How well do first-principles methods describe α-Si3N4 (P31c)?

### Highest zone-center phonon (calculated without LO-TO splitting)
| source | value | notes |
|---|---|---|
| lab | 1034 cm⁻¹ | powder, Raman spectroscopy at room temperature |
| SevenNet-l3i5 (machine-learned potential) | 1002 cm⁻¹ | calculated |
| r²SCAN+D4 | 1044 cm⁻¹ | calculated |
| r²SCAN | 1037 cm⁻¹ | calculated |
| r²SCAN+D3(BJ)-ATM | 1044 cm⁻¹ | calculated |
| PET-OMat-S (machine-learned potential) | 997.6 cm⁻¹ | calculated |
| GGA-PBE | 997.8 cm⁻¹ | calculated |
| GGA-PBEsol | 1013 cm⁻¹ | calculated |

### Bulk modulus
| source | value | notes |
|---|---|---|
| lab | 228.5 GPa | α |
| GGA-PBEsol | 227.2 GPa | calculated |
| r²SCAN | 240 GPa | calculated |
| r²SCAN+rVV10 | 241 GPa | calculated |
| PET-OMAD-S (machine-learned potential) | 218.4 GPa | calculated |
| MACE-MPA-0 (machine-learned potential) | 222.8 GPa | calculated |
| PET-MAD-S 1.6 (machine-learned potential) | 224.5 GPa | calculated |

### Thermal expansion at 300 K
| source | value | notes |
|---|---|---|
| lab | 2.8 10⁻⁶/K | α, 298 to 1273 K |
| lab | 2.9 10⁻⁶/K | α, mean over 25-1000, temperature unit doubtful |
| r²SCAN | 1.2 10⁻⁶/K | calculated |

### Formation energy
| source | value | notes |
|---|---|---|
| lab | -828.7 kJ/mol, or -1.227 eV/atom | formation enthalpy, powder, 298.15 K, fluorine combustion calorimetry |
| lab | -850.9 kJ/mol, or -1.26 eV/atom | formation enthalpy, α |
| DFT-LDA | -1.464 eV/atom | calculated |
| r²SCAN+D3(BJ)-ATM | -1.326 eV/atom | calculated |
| GGA-PBE | -1.06 eV/atom | calculated |
| MACE-MPA-0+D3(BJ) (machine-learned potential) | -1.277 eV/atom | calculated |
| SOGGA | -1.263 eV/atom | calculated |
| GGA-PBEsol | -1.219 eV/atom | calculated |
| SCAN | -1.294 eV/atom | calculated |
| r²SCAN | -1.28 eV/atom | calculated |
| r²SCAN+rVV10 | -1.339 eV/atom | calculated |
| HSE | -1.185 eV/atom | calculated |
| r²SCAN+D4 | -1.341 eV/atom | calculated |
| PET-OMat-S (machine-learned potential) | -1.165 eV/atom | calculated |
| r²SCAN+SOC | -1.28 eV/atom | calculated |
| SevenNet-0+D3(BJ) (machine-learned potential) | -1.263 eV/atom | calculated |

### Poisson's ratio
| source | value | notes |
|---|---|---|
| lab | 0.24 | α, hexagonal, ceramic |
| r²SCAN | 0.25 | calculated |

### Band gap
| source | value | notes |
|---|---|---|
| lab | 5.6 eV | optical gap, powder, diffuse reflectance edge |
| PBE+D3(BJ) | 4.69 eV | calculated |
| GGA-PBE | 4.66 eV | calculated |
| DFT-LDA | 4.53 eV | calculated |
| evGW0 | 7.20 eV | calculated |
| MN15-L | 5.37 eV | calculated |
| r²SCAN | 5.34 eV | calculated |
| GW (G0W0 from r²SCAN) | 7.01 eV | calculated |
| DD-PBE0 | 6.89 eV | calculated |
| PBE0@PBE | 6.83 eV | calculated |
| mBJ | 6.12 eV | calculated |
| PBE+D2 | 4.67 eV | calculated |
| HSE | 6.14 eV | calculated |
| PBE0 | 6.83 eV | calculated |
| GGA-PBEsol | 4.54 eV | calculated |